MACE-MPA-0 (machine-learned potential) gives AuBO2 (I-42d) a stiffness matrix element C11 of 215.3 GPa, a stiffness matrix element C12 of 179.1 GPa, a stiffness matrix element C13 of 169.2 GPa, a stiffness matrix element C33 of 351.8 GPa and a stiffness matrix element C44 of 20.17 GPa.
HSE06 gives Nb3V2CN4 (P3m1) a calculated band gap Eg of 0.0 eV.
PBEsol gives In3GaAl2As6 (P3m1) (remark: without LO-TO splitting) a highest optical phonon frequency at Γ of 359 cm⁻¹.
PBEsol predicts that MgGeP2 (I-42d) (+0.8% uniaxial strain along [001]) has a min. optical phonon freq. at Γ (imag. as negative) of 99.01 cm⁻¹, an average ε∞ of 9.760 and a directionally averaged long-wavelength refractive index of 3.124.
r²SCAN-L predicts that BaAuInGa2 (Imm2) (on the lattice of BaZnInGa2) has a near-Fermi-level density of states (DOS, window half-width ≈ 0.2 eV) of 0.389 states/eV per atom.
PET-OMat-S (machine-learned potential) predicts that BaMg2Cu2 (I4/mmm) has a bulk modulus B of 37 GPa.
MACE-MPA-0 (machine-learned potential) gives B5N2P2As (I-4m2) (-3% uniaxial deformation along [001]) a strain energy of 4.911 meV atom⁻¹ and a uniaxial normal stress (compression negative) of -5.449 GPa.
LDA predicts that Ag2InGaS4 (I-42m) has a formation energy of -0.6 eV per atom.
LDA gives rock salt TiC (Fm-3m) (+1.5% uniaxial deformation along [001]) (remark: without LO-TO splitting) a highest optical phonon frequency at Γ of 559 cm⁻¹.
PBEsol gives wurtzite-derived Mg2PN3 ((100) in-plane biaxial strain of -1%) a static dielectric constant of 10.
PET-MAD-S 1.6 (machine-learned potential) gives PbGeSeTe (R3m) a bulk modulus B of 28 GPa.
HSE06 gives CaMg2Ag3 (P4/mmm) a min. optical phonon freq. at Γ (imag. as negative) of 66.64 cm⁻¹.
PBEsol gives AlCu (Cmcm) a V/N of 13 Å³/atom. In the lab, AlCu (C2/m) shows a volume of 14.03 Å³/atom (diffraction).
PBEsol+SOC predicts that ordered Hf0.5Ti1.5Zn (P-3m1) (in the HfTi3Al2 lattice) has a calculated band gap Eg of 0.0 eV.
rVV10 predicts that Cd4Sb3AsBr4 (Cm) has a calculated band gap Eg of 0.2 eV.
PET-OMat-S (machine-learned potential) predicts that MoIr5 (P2/m) has a V/N of 15 Å³/atom.
PBEsol predicts that BaSrTiSe4 (P21/m) has an electron band mass of 1.04 m₀.
PET-OMAD-S (machine-learned potential) gives Ti2ZnGe3 (Amm2) ((100) in-plane biaxial strain of -1%) a strain energy of 1.907 meV atom⁻¹ and an average in-plane stress (tensile positive) of -1.983 GPa.
HSE06 predicts that Ba2LaRuO6 (R-3) (+2% uniaxial deformation along [0001]) (remark: not the ground state; without LO-TO splitting) has a highest optical phonon frequency at Γ of 759 cm⁻¹.
LDA predicts that Ir3Si (I4/mcm) (remark: doubtful: it includes the strain energy of another functional's geometry) has a formation energy of -0.4 eV per atom. In the lab, Ir3Si (I4/mcm) shows a formation enthalpy of -36.7 kcal/mol (298 K).
HSE06 gives NbRuAs (F-43m) a calculated band gap Eg of 1.0 eV.
r²SCAN gives KLiS (P-6m2) an electron band mass of 0.37 m₀.
rigid-ion Morse (force field) predicts that SrZn3O4 (Pm-3m) has an isotropic shear modulus μ (Hill approximation) of 69.36 GPa, a polycrystalline Young's modulus (Hill) of 173.5 GPa, a stiffness matrix element C11 of 216.2 GPa, a stiffness matrix element C12 of 65.78 GPa, a stiffness matrix element C44 of 65.71 GPa and a polycrystalline Poisson's ratio ν (Hill average) of 0.251.
SevenNet-l3i5+D3(BJ) (machine-learned potential) predicts that gamma-H4NBr has an ω_max(Γ) of the simulation cell of 3135 cm⁻¹.
r²SCAN gives SrTe2 (C2/c) a V/N of 37 Å³/atom.
PBEsol gives HfCoNiSi3 (R3m) (under 6 GPa) a min. optical phonon freq. at Γ (imag. as negative) of 117.7 cm⁻¹.
r²SCAN predicts that Ca6AgAuGa4 (I4/mmm) (remark: without LO-TO splitting) has a highest optical phonon frequency at Γ of 213 cm⁻¹.
B3LYP gives Ba2Sc2O5 (P4/mmm) a calculated band gap Eg of 3.4 eV.
LAK gives Ti2C (P-3m1) a formation energy of -0.7 eV per atom.
HSE12s predicts that SrCdO2 (P4/mmm) (remark: doubtful) has a calculated band gap Eg of 0.3 eV.
HSE06 gives TaNO (C2/m) (-4.5% uniaxial strain along [001], other dimensions held) a calculated band gap Eg of 3.5 eV. In the lab, unstrained TaNO (C2/m) shows a band gap of 2.03 eV (powder, optical).
optB88-vdW gives Ir5Pt3 (P4/mmm) a V/N of 15 Å³/atom.